| formula | space group | system | measured | method | remark | result |
|---|---|---|---|---|---|---|
| tetragonal Cu2GaBTe4 | I-4 | - | - | B3PW91 | - | calculated Eg (direct) 2.102 eV |
| monoclinic Mg2Zr3O8 | C2/m | - | - | HSE06 hybrid DFT | - | cell volume per atom 12.9 Å^3/atom |
| tetragonal In4As2PSb | I-4 | - | - | AM05 | - | cell volume per atom 29.2 Å^3/atom |
| Mo3Al | Immm | - | - | HSE06 hybrid DFT | - | cell volume per atom 15.2 Å^3/atom |
| tetragonal Na2CuAsS4 | I-42m | - | - | HSE06 hybrid DFT | - | cell volume per atom 23.1 Å^3/atom |
| cubic La3SnO | Pm-3m | - | - | HSE06 hybrid DFT | - | K0 74 GPa |
| orthorhombic PdSi2P3 | Imm2 | constrained to the NiSi2P3 lattice | - | r2SCAN meta-GGA | - | electronic density of states near the Fermi level (within about 0.2 eV) 0.120 states/eV per atom; polarization-averaged intraband plasma energy 2.286 eV; orientationally averaged ρλ figure of merit 53.57 10⁻¹⁶ Ω m² |
| monoclinic Pd4InGaAl4 | C2/m | - | - | DFT (PBEsol) | - | cell volume per atom 16.5 Å^3/atom |
| trigonal V2O | P-3m1 | - | - | SevenNet-l3i5 (machine-learned potential) | doubtful: it relaxed to a cell whose proportions differ from the given one's by over 8%; without LO-TO splitting | highest-frequency Γ mode without LO–TO splitting 590 cm-1 |
| rhombohedral NiCr2SnO6 | R3 | - | - | HSE06 hybrid DFT | - | formation energy -1.94 eV/atom |
| trigonal SrRuIrS6 | P312 | - | - | DFT (PBEsol) | - | volumetric mass density 5.502 g/cm³; mean nearest-neighbour distance 2.414 Å; unit-cell parameter a 6.533 Å; length of lattice vector c 4.680 Å; average S-site bond length (2 nearest neighbors) 2.365 Å |
| GaSnSe3 | P-31m | +0.75% biaxial strain in the (0001) plane | - | rVV10 | - | electronic density of states near the Fermi level (within about 0.2 eV) 0.114 states/eV per atom; E_strained − E_unstrained 1.082 meV atom⁻¹; average in-plane normal stress (+ tensile, − compressive) 0.824 GPa |
| MgHN | Ama2 | - | - | AM05 | - | calculated band gap Eg 2.56 eV |
| rhombohedral Ba2CuO2F | R-3m | - | - | HSE06 hybrid DFT | - | lowest optical phonon frequency at Γ (imaginary shown as negative) 43.39 cm-1 |
| alpha-MgSO4 | - | - | MgSO4 (Pnma): highest zone-centre phonon 1256 cm⁻¹ (powder, Raman spectroscopy) | DFT (PBEsol) | without LO-TO splitting | highest-frequency Γ mode without LO–TO splitting 1225 cm-1 |
| Hf2TiTaN | P4/mmm | - | - | HSE06 hybrid DFT | - | electronic density of states near the Fermi level (within about 0.2 eV) 0.404 states/eV per atom |